Simulation summary

| Formula | Space group | Case | Theory | Remark | Top optical phonon [cm-1] | experimental value |
|---|---|---|---|---|---|---|
| MgSe | R3m | +0.8% uniaxial strain along [1-100] | PBEsol | without LO-TO splitting | 306 | - |
| MnPd₅P | P4/mmm | keeping the MnNi₅P lattice | PBEsol | without LO-TO splitting | 554 | - |
| C40 CrSi2 | P6222 | +3% uniaxial strain along [11-20] | HSE06 | without LO-TO splitting | 509 | unstrained CrSi2 (P6422): highest zone-centre phonon = 456 cm⁻¹ (single crystal, 295 K, circularly polarised Raman) |
| MgZn₂Se₃ | P31m | - | r²SCAN | without LO-TO splitting | 298 | - |
| SiSn | Cm | at 3 GPa | r²SCAN | without LO-TO splitting | 482 | - |
| BeCu₂Cl₄ | I4̄2m | - | r²SCAN | without LO-TO splitting | 528 | - |
| TaPtGe | P2₁/m | - | PET-OMat-S (machine-learned potential) | without LO-TO splitting | 230 | - |
| CdGa₂S₄ (cadmium thiogallate) | I4̄ | keeping the CoGa₂S₄ lattice | MACE-MPA-0 (machine-learned potential) | without LO-TO splitting | 386 | unstrained CdGa2S4 (I-4): highest zone-centre phonon = 363 cm⁻¹ (single crystal, room-temperature Raman) |
| Sr₄Sb₂O | I4mm | - | PBEsol | without LO-TO splitting | 293 | - |
| MnRh | Pm-3m | - | r²SCAN | without LO-TO splitting | 233 | - |
| PdNiIn₂ | Fm3̄m | - | PBEsol | without LO-TO splitting | 160 | - |
| Ba₂LaAsO₆ | Fm3̄m | - | PET-OMat-S (machine-learned potential) | without LO-TO splitting | 686 | - |
| AuI (gold(I) iodide) | Cmme | - | r2SCAN+D3(BJ) | without LO-TO splitting | 199 | - |
| Ca2NiCu | Amm2 | - | MACE-MPA-0 (machine-learned potential) | without LO-TO splitting | 206 | - |
| Hf₂ZrGa₃Al₆ | Fmmm | +1.6% (001) biaxial strain | PBEsol | without LO-TO splitting | 316 | - |
| Cu₂CdSnSSe₃ | Cm | - | r²SCAN | without LO-TO splitting | 309 | - |
| SrPdPt₂O₆ | Cmmm | under biaxial strain of +4.5% in the (100) plane, other dimensions fixed | HSE06 | without LO-TO splitting | 654 | - |
| LaFeF6 | Fm-3m | -0.8% biaxial strain in the (110) plane | PET-OMat-S (machine-learned potential) | without LO-TO splitting | 590 | - |
| Gd3RbNa2S6 | C2/m | - | PBEsol | without LO-TO splitting | 270 | - |
| In₂Al₃As₄Bi | R3m | - | PET-OMAD-S (machine-learned potential) | without LO-TO splitting | 350 | - |
| VPt₅ | Cmmm | - | HSE06 | without LO-TO splitting | 235 | - |
| Sc₃CoAl₃Ge₂ | P6̄2m | under biaxial strain of +1.5% in the (101̄0) plane, other dimensions fixed | r²SCAN | without LO-TO splitting | 378 | - |
| GaB₂NP₂ | P3m1 | - | PBEsol | without LO-TO splitting | 920 | - |
| Ta₂WAl₉ | Fmmm | - | PBEsol | without LO-TO splitting | 393 | - |